Within PET-OMAD-S (machine-learned potential), Sn4Pb4S4TeSe3 in #139 is found to have a heat of formation of -0.45 eV atom⁻¹.

Ta2SrBa3O9 in #164 was studied in DFT (r2SCAN), where its mass density equals 7.136 g/cc, its average nearest-neighbor distance equals 2.186 angstrom, its lattice parameter a equals 5.968 angstrom, its c lattice constant equals 7.586 angstrom and its avg. distance from Ta to its 3 NNs equals 1.907 angstrom. Experimentally, it has a = 5.95, c = 7.47 Å (powder).

The (110) face of NiCs2O2 in #139 (d_slab = 9.2 Å) was studied in DFT-PBEsol (remark: doubtful), where its total magnetic moment per atom equals 0.40 μB/atom.

Within RPBE, Zn in Fm-3m (remark: doubtful: the pseudopotential, basis or grid may have caused an error) is found to have a V/N of 15.2 Å3/atom. Measurements on Zn (P63/mmc) find a volume of 15.21 Å³/atom (diffraction).

Within PET-OMat-S (machine-learned potential), neutral antisite phosphorus on the bromine sublattice (PBr) in Zn2PBr in #160 (28-atom supercell, elemental reference states) is found to have an energy of formation of 1.71 eV.

The (001) face of monoclinic zirconium(IV) oxide in #14 (d_slab = 5.2 Å) was studied in PBE0@PBE, where its electron affinity (EA) equals 2.07 eV. In the lab, ZrO2 (phase not stated) shows an electron affinity of 2.5 eV.

Within DFT-PBEsol, carbon-site germanium (GeC) (next to 4 Ta and 2 Zr) in Ta4ZrC5 in #87 (1/15 substitution) is found to have a substitution energy of 3.97 eV.

Al12MoWTa2 in #47 was studied in DFT-PBEsol, where its lattice parameter a equals 3.819 angstrom, its b-axis lattice constant equals 7.632 angstrom, its c lattice constant equals 8.385 angstrom, its mass density equals 6.561 g/cc, its average nearest-neighbor distance equals 2.699 angstrom and its avg. distance from Ta to its 12 NNs equals 2.803 angstrom.

Within DFT-PBE, the (11-20) surface of Ir2GaPb in P-6m2 (5.9 Å film) is found to have a mean density of states in a window of roughly ±0.2 eV centred on E_F of 1.068 states/eV per atom.

Within DFT (LDA), a two-dimensional (2D) nanosheet of 2H-vanadium(IV) sulfide in #194 (2 layers thick) (remark: doubtful) is found to have a workfunction of 6.19 eV.

The (100) face of Mg2SnO4 (magnesium orthostannate) in #55 (d_slab = 13.0 Å) was studied in PBE+D3 (remark: doubtful: it includes the strain energy of another functional's geometry), where its surface energy σ equals 1.87 J m⁻².

Within DFT-PBE, the (10-10) face of InLi4Na2Sb in #166 (d_slab = 4.2 Å) (remark: doubtful: it includes the strain energy of another functional's geometry) is found to have a surface energy σ of 0.58 J m⁻².

Arsenic-site tellurium (TeAs) in Al4P3As in #160 (1/4 substitution) was studied in DFT-PBE, where its lattice parameter a equals 3.945 angstrom, its c lattice constant equals 38.69 angstrom, its avg. dopant–NN distance (4 neighbors) equals 2.685 angstrom and its change in average atomic volume equals 1.049 %.

ZrHfH4 in #74 was studied in DFT (r2SCAN), where its lattice parameter a equals 6.454 angstrom, its b-axis lattice constant equals 10.26 angstrom and its c lattice constant equals 6.457 angstrom.

The (100) face of β-gallium sesquioxide in #12 (d_slab = 18.2 Å) was studied in WC, where its calculated direct band gap equals 1.834 eV. In the lab, bulk Ga2O3 (β, monoclinic, C2/m) shows a smallest direct gap of 4.76 eV.

Sn4PbSeTe4 in #139 was studied in PET-OMat-S (machine-learned potential), where its heat of formation equals -0.34 eV atom⁻¹.

Within DFT-PBE, the (100) face of Na5ClBr4 in #139 (d_slab = 6.3 Å) is found to have an E_vac − E_VBM of 5.69 eV.

A two-dimensional (2D) nanosheet of MoSnS4 in #59 (number of layers: 1) was studied in r2SCAN+rVV10 (remark: doubtful: it includes the strain energy of another functional's geometry), where its heat of formation equals -0.38 eV atom⁻¹.

The (11-20) face of L11 CuNi in #166 (d_slab = 8.6 Å) was studied in DFT-PBEsol (remark: doubtful), where its spin polarization P close to the Fermi level equals -38.82 %.

The (010) face of monoclinic caustic soda (d_slab = 5.1 Å) was studied in DFT (r2SCAN), where its electron affinity (EA) equals 1.36 eV.

Within DFT-PBE, the (110) face of NiCoFe2B2 in #42 (d_slab = 7.1 Å) (remark: doubtful: it includes the strain energy of another functional's geometry) is found to have a surface energy σ of 2.53 J m⁻².

The (11-20) face of AlGaNP in #160 (d_slab = 7.1 Å) was studied in DFT-PBE, where its E_vac − E_VBM equals 5.40 eV.

Within DFT-PBE, the (010) face of IrRhO4 in #65 (d_slab = 6.4 Å) is found to have a workfunction of 6.19 eV.

The (100) face of NiPdB in #31 (d_slab = 6.1 Å) was studied in DFT (LDA), where its mean density of states in a window of roughly ±0.2 eV centred on E_F equals 0.570 states/eV per atom.